Calculations on cubic NaI (Fm3̄m) with PBE yield a high-frequency dielectric constant of 3.33. Experimentally, it has an electronic permittivity of 2.93. Calculations on perovskite KZnF3 (Pm-3m) with RPBE yield a high-frequency dielectric constant of 2.32. As measured, KZnF3 (Pm-3m) has an electronic permittivity of 2.17 (single crystal, infrared reflectivity at room temperature). Calculations on monoclinic Al₂Mo₃O₁₂ with r2SCAN yield a high-frequency dielectric constant of 3.08. With r²SCAN+rVV10 with independent particles and r²SCAN+rVV10's gap, we obtain for orthorhombic SnS (Pnma) (based on the r²SCAN-rVV10 crystal structure) a high-frequency dielectric constant of 12.9. As measured, it has an electronic permittivity of 14 (single crystal, along c, 300 K, oscillator fit to polarised far-infrared reflectivity). Calculations on monoclinic Nd₂Ti₂O₇ (P2₁) with revPBE+D3 yield a high-frequency dielectric constant of 5.48. With r²SCAN with independent particles and HSE06's gap, we obtain for tetragonal KN₃ (I4/mcm) (with r2SCAN cell and atomic positions) a high-frequency dielectric constant of 3.01. In the lab, KN3 (I4/mcm) shows an electronic permittivity of 2.3. Calculations on orthorhombic Sb₂Se₃ (based on the r²SCAN-rVV10 crystal structure) with r²SCAN+rVV10 with independent particles and G0W0's gap yield a high-frequency dielectric constant of 14.9. In experiments on it, the electronic permittivity is 13.7 (in the basal plane). With r²SCAN0, we obtain for double perovskite Ba₂MgWO₆ (Fm3̄m) a high-frequency dielectric constant of 3.86. Calculations on rock salt NaBr (Fm3̄m) (based on the r²SCAN-rVV10 crystal structure) with r²SCAN+rVV10 with independent particles and G0W0's gap yield a high-frequency dielectric constant of 2.58. Experiment gives NaBr (Fm-3m) an electronic permittivity of 2.64 (low temperature). Calculations on rock-salt MgS (Fm-3m) with PBE+D3 yield a high-frequency dielectric constant of 5.42. Experimentally, MgS (Fm-3m) has an electronic permittivity of 5.11 (rock-salt). Calculations on LiCuVO4 (Imma) with RPBE (remark: it relaxed far from the starting structure) yield a high-frequency dielectric constant of 5.13. With BLYP, we obtain for AlN a high-frequency dielectric constant of 4.38. Experiment gives it an electronic permittivity of 4.6. With revPBE, we obtain for rock salt LiH a high-frequency dielectric constant of 4.18. Experimentally, it has an electronic permittivity of 3.6 (NaCl type, infrared reflectivity oscillator fit). With PBEsol, we obtain for ordered scheelite-type Bi₃FeMo₂O₁₂ a high-frequency dielectric constant of 6.57. Calculations on cubic KF (Fm3̄m) with HSE06 yield a high-frequency dielectric constant of 1.87. As measured, KF (Fm-3m) has an electronic permittivity of 1.8 (from n squared). With BLYP, we obtain for cubic GeTe (Fm-3m) a high-frequency dielectric constant of 54.5. When GeTe (R3m) is measured, the electronic permittivity is 36 (295 K). With PBE, we obtain for NH6AsO4 (I-42d) a high-frequency dielectric constant of 2.51. Calculations on hexagonal YInO₃ (P6₃cm) with r²SCAN+D3 yield a high-frequency dielectric constant of 4.05. Calculations on Be2(BO3)(OH) (Pbca) with B3LYP yield a high-frequency dielectric constant of 2.45. With r²SCAN with independent particles and HSE06's gap, we obtain for tetragonal Bi₂O₂Se (I4/mmm) (with r2SCAN cell and atomic positions) a high-frequency dielectric constant of 10.2. When it is measured, the electronic permittivity is 13.3 (single crystal, in the basal plane, infrared reflectivity fit). With r²SCAN with independent particles and r²SCAN's gap, we obtain for YAG (Y₃Al₅O₁₂) (with r2SCAN cell and atomic positions) a high-frequency dielectric constant of 3.42. As measured, it has an electronic permittivity of 3.5 (garnet). With r²SCAN+D3, we obtain for chrysoberyl (BeAl₂O₄) a high-frequency dielectric constant of 2.98. Calculations on rock salt KI with r²SCANh yield a high-frequency dielectric constant of 2.69. In experiments on it, the electronic permittivity is 2.69 (rock-salt, square of optical refractive index). Calculations on spinel CoCr₂O₄ with RPBE yield a high-frequency dielectric constant of 10.3.